crystal & symmetry & case & functional & remark & computed VBM–CBM gap [eV] & measured \\
\hline
Zr2Si2SO7 & #8 & - & PBE & - & 2.84 & - \\
CuGaCr2Se6 & #146 & uniaxial strain ε = -0.5% along [0001] & LDA & - & 0.00 & - \\
Ga2BP3 & #44 & -1.5% (001) biaxial strain & HSE06@PBE & - & 1.39 & - \\
CsSrCl3 & #8 & under uniaxial strain of +1.5% in the [100] direction, other dimensions fixed & PBEsol & - & 4.95 & - \\
NiAs-type NiS & - & - & SCAN & - & 0.00 & band gap = 0.15 eV (hexagonal NiAs-type, low-temperature phase, single crystal, optical reflectivity) \\
ScInTe3 & - & sheet & HSE06 & - & 1.10 & - \\
MgZnO2 & #31 & - & HSE06 & - & 3.49 & MgZnO2 (alloy, P63mc): band gap = 4.5 eV (film) \\
tetragonal ZrO2 & - & uniaxial strain ε = +1.6% along [100] & HSE06@PBE & - & 6.02 & unstrained ZrO2 (tetragonal, P42/nmc): band gap = 5.8 eV \\
Ge2Bi2Te5 & #8 & - & GLLB-SC & doubtful & 0.65 & - \\
SnCSi2O8 & #5 & - & HSE06@PBE & - & 4.78 & - \\
ZrHf3N4 & #65 & - & PBE & - & 0.00 & - \\
SnSb2S2Te2 & - & sheet, -0.5% biaxial strain in its plane & revPBE & - & 0.23 & - \\
Na2S & #194 & under 8 GPa & GW (G0W0 from PBE) & - & 3.98 & - \\
Ni3Cu & #139 & - & revPBE & - & 0.00 & - \\
ScN & P63mc & on the lattice of InN & HSE06 & - & 4.01 & unstrained ScN (rock salt, Fm-3m): band gap = 1.2 eV (ARPES) \\
Cu2InAlSe4 & P-3m1 & - & r2SCAN+D3(BJ) & - & 0.96 & - \\
cinnabar HgTe & - & under 0.5 GPa & PBE0@PBE & - & 1.54 & HgTe (F-43m) at ambient pressure: band gap = 0 eV (a semimetal, at an unstated temperature) \\
Hf4SSe6Te & #6 & -1.2% (001) biaxial strain & PBE+D3(BJ) & - & 0.00 & - \\
InGa2P3 & #156 & uniaxial strain ε = -1% along [0001] & HSE06@PBE & - & 1.84 & - \\
CdGeTi2O6 & R3 & on the lattice of MgGeTi2O6 & PBE & - & 1.27 & - \\
BaAlGe & #187 & +0.75% (0001) biaxial strain & PBE+D3(BJ) & - & 0.00 & unstrained BaAlGe (P-6m2): band gap = 0 eV (a metal, no gap) \\
Zr2N2ClBr & - & sheet & HSE06@PBE & - & 3.01 & - \\
Ru4GeSi3 & #146 & +4.5% (11-20) biaxial strain & HSEsol & doubtful: the k-points may have missed a band edge, or a crossing of bands & 0.34 & - \\
2H-GaP & - & - & PBE0 & - & 2.90 & GaP (wurtzite, P63mc): band gap = 2.13 eV (nanostructure, 4 K) \\